We ran PBE on L12 PtFe₃ (uniaxial [001] strain of -2%) and found that its density of states within about 0.2 eV of the Fermi level is 1.123 states/eV per atom, its spin polarisation near the Fermi level is -40.56 % and its largest spin moment on one atom is 2.609 μB. Experiment gives unstrained PtFe3 (Pm-3m) an ordered moment of 2.7 μB (for Fe).
We ran LDA on ZrTiCN (space group No. 123) and found that its density of states within about 0.2 eV of the Fermi level is 0.321 states/eV per atom and its mean Fermi velocity is 6.185 10⁵ m/s.
We ran PBE on AlInCo₄Fe₂ (space group No. 166) (under biaxial strain of +3.6% in the (0001) plane, other dimensions fixed) (remark: doubtful) and found that its density of states within about 0.2 eV of the Fermi level is 0.393 states/eV per atom and its spin polarisation near the Fermi level is 11.98 %.
We ran r2SCAN on SnGe (space group No. 25) (-3% strain along [010], no Poisson relaxation) (remark: doubtful) and found that its density of states within about 0.2 eV of the Fermi level is 0.063 states/eV per atom.
We ran PBE on NiCo₃Si₄ (space group No. 146) (at 12 GPa) and found that its density of states within about 0.2 eV of the Fermi level is 0.383 states/eV per atom.
We ran RPBE on PbH₄ (space group No. 63) and found that its density of states within about 0.2 eV of the Fermi level is 0.167 states/eV per atom.
We ran PBEsol on AlNbTiC (space group No. 164) (+0.75% biaxial strain parallel to (0001)) and found that its density of states within about 0.2 eV of the Fermi level is 0.315 states/eV per atom, its energy relative to the unstrained cell is 1.405 meV/atom and its mean in-plane stress, positive in tension is 2.545 GPa.
When Ni₃Fe₃Si₂ (space group No. 47) (+2% biaxial strain parallel to (100)) is calculated with PBE, the density of states within about 0.2 eV of the Fermi level is 0.649 states/eV per atom, the spin polarisation near the Fermi level is -47.19 %, the largest spin moment on one atom is 2.247 μB, the energy relative to the unstrained cell is 3.836 meV/atom and the mean in-plane stress, positive in tension is 2.385 GPa.